{"compound": "CdNiPd2", "space_group": "No. 25", "system": "spins ferromagnetic", "method": "PBE", "net magnetic moment [μB per atom]": 0.1}
{"compound": "Cd2CaAs2", "space_group": "No. 164", "system": "-1% biaxial strain in the (0001) plane", "method": "PBE", "volume [Å³ per atom]": 24, "experiment": "unstrained Cd2CaAs2 (P-3m1): volume 23.99 Å³/atom (diffraction)"}
{"compound": "BiCo2AuO4", "space_group": "No. 12", "system": "-1% biaxial strain in the (001) plane", "method": "PBEsol", "longest distance from Bi to its first shell of neighbours [Å]": 2.322, "strain normal to the (001) plane [%]": 0.818}
{"compound": "ordered Ga0.5Al0.5P", "space_group": "No. 115", "system": "-2.4% biaxial strain in the (100) plane", "method": "PBEsol", "hole mass (harmonic mean over directions) [m_e]": 0.282, "energy relative to the unstrained cell [meV/atom]": 13.58, "mean in-plane stress, positive in tension [GPa]": -4.444}
{"compound": "ordered Sn0.8Ge0.2S0.2Te0.8", "space_group": "No. 160", "system": "+2% biaxial strain in the (11-20) plane", "method": "PBE", "remark": "doubtful: the gap is so narrow that the bands may be inverted", "hole mass (harmonic mean over directions) [m_e]": 0.101}
{"compound": "ordered Ge0.75Si0.25", "space_group": "No. 115", "method": "HSEsol", "calculated band gap [eV]": 0.7}
{"compound": "SnSi2Ge3", "space_group": "Imm2", "system": "+2.4% biaxial strain in the (001) plane", "method": "GFN1-xTB (tight binding)", "energy relative to the unstrained cell [meV/atom]": 8.491, "mean in-plane stress, positive in tension [GPa]": 2.271}
{"compound": "HgTe", "space_group": "P3221", "system": "-1% biaxial strain in the (0001) plane", "method": "HSE06@PBE", "calculated band gap [eV]": 1.1, "experiment": "unstrained HgTe (phase not stated): band gap 0.0 eV (zero-gap material)"}
{"compound": "WNbTe4", "space_group": "No. 187", "method": "rev-vdW-DF2", "formation energy [eV per atom]": -0.2}
{"compound": "CaCo4O8", "space_group": "R-3m", "system": "+2% uniaxial strain along [0001], other dimensions held", "method": "PBE", "calculated band gap [eV]": 0.0}
{"compound": "SnGe2O6", "space_group": "C2", "system": "P1 order with 33% unlike pairs", "method": "HSE06", "calculated band gap [eV]": 4.3}
{"compound": "Ru5PdGeSi5", "space_group": "No. 25", "system": "on the lattice of PdNi5GeSi5", "method": "PBE", "density of states within about 0.4 eV of the Fermi level [states/eV per atom]": 0.666}
{"compound": "Ba8As4OH2", "space_group": "No. 139", "method": "r2SCAN", "volume [Å³ per atom]": 31}
{"compound": "Cd4AsPCl2", "space_group": "Pm", "system": "Pm order with 62% unlike pairs", "method": "rev-vdW-DF2", "energy relative to the Pm order with 46% unlike pairs [meV/atom]": -93.28}
{"compound": "Al2GaInSc8N12", "space_group": "No. 2", "system": "-3% biaxial strain in the (001) plane", "method": "r2SCAN", "remark": "doubtful", "static dielectric constant": 36}
{"compound": "C14 Laves phase Cd2Ca", "method": "PBEsol", "density of states within about 0.4 eV of the Fermi level [states/eV per atom]": 0.487, "shear modulus (Hill average) [GPa]": 29.51, "Young's modulus (Hill average) [GPa]": 73.57, "elastic constant C11 [GPa]": 85.84, "elastic constant C12 [GPa]": 28.20, "elastic constant C13 [GPa]": 25.94}
{"compound": "NaAlO2", "space_group": "Fd-3m", "method": "PBEsol", "density [g/cm³]": 2.147, "mean distance to the nearest neighbour [Å]": 2.121, "lattice constant a [Å]": 7.975, "mean distance from the Na site to its 20 nearest neighbours [Å]": 3.365, "experiment": "NaAlO2 (orthorhombic, Pna21): density 2.754 g/cm³"}
{"compound": "VTa2CN2", "space_group": "No. 6", "method": "LDA", "calculated band gap [eV]": 0.0}
{"compound": "LiC6", "space_group": "No. 191", "method": "PBE", "lowest optical phonon at the zone centre (negative if imaginary) [cm⁻¹]": 193.6}
{"compound": "PtTiSi4", "space_group": "No. 38", "method": "WC", "remark": "doubtful: it includes the strain energy of another functional's geometry", "formation energy [eV per atom]": -0.3}
{"compound": "Zr2HfBa3O9", "space_group": "No. 123", "method": "SevenNet-0+D3(BJ) (machine-learned potential)", "formation energy [eV per atom]": -3.4}
{"compound": "NbYO4", "space_group": "No. 119", "system": "-1% uniaxial strain along [110]", "method": "PBEsol", "remark": "doubtful", "hole mass (harmonic mean over directions) [m_e]": 2.801}
{"compound": "MnSrO3", "space_group": "No. 140", "system": "on the lattice of CaMnO3", "method": "PBEsol", "mean distance to the nearest neighbour [Å]": 1.988, "mean distance from the Sr site to its 8 nearest neighbours [Å]": 2.569}
{"compound": "AgAl", "space_group": "Cmmm", "system": "at 5 GPa", "method": "r²SCAN+D3(BJ)", "density of states within about 0.2 eV of the Fermi level [states/eV per atom]": 0.238, "mean Fermi velocity [10⁵ m/s]": 10.67}
{"compound": "Al2In3BN6", "space_group": "No. 157", "method": "PBEsol", "density [g/cm³]": 5.707, "mean distance to the nearest neighbour [Å]": 1.817, "lattice constant a [Å]": 5.570, "lattice constant c [Å]": 5.343, "mean distance from the B site to its 4 nearest neighbours [Å]": 1.675}
{"compound": "NiCs2P2", "space_group": "No. 63", "method": "PBE", "largest spin moment on one atom [μB]": 0.000}
{"compound": "Sr2SnZrO6", "space_group": "Amm2", "system": "at 8 GPa", "method": "SevenNet-l3i5 (machine-learned potential)", "volume [Å³ per atom]": 14}
{"compound": "half-Heusler CoTiSb", "space_group": "No. 216", "system": "-1% biaxial strain in the (111) plane", "method": "PET-OMAD-S (machine-learned potential)", "volume [Å³ per atom]": 16}
{"compound": "Pb3Si3CGe5", "space_group": "No. 156", "method": "PBEsol", "formation energy [eV per atom]": 0.4}
{"compound": "VNaPO5", "space_group": "No. 15", "system": "spins ferromagnetic", "method": "r2SCAN", "lattice constant a [Å]": 6.524, "lattice constant b [Å]": 8.467, "lattice constant c [Å]": 6.890, "density [g/cm³]": 3.542, "mean distance to the nearest neighbour [Å]": 1.695, "β of the conventional cell [°]": 114.3}
{"compound": "BiTeCl", "system": "isolated sheet, -1.6% uniaxial strain along a shortest lattice vector", "method": "HSE06+D3(BJ)", "calculated band gap [eV]": 2.5}
{"compound": "ordered PbZr0.5Hf0.5O3", "space_group": "No. 25", "system": "+2% biaxial strain in the (001) plane, other dimensions held", "method": "rSCAN", "remark": "doubtful", "hole mass (harmonic mean over directions) [m_e]": 0.664}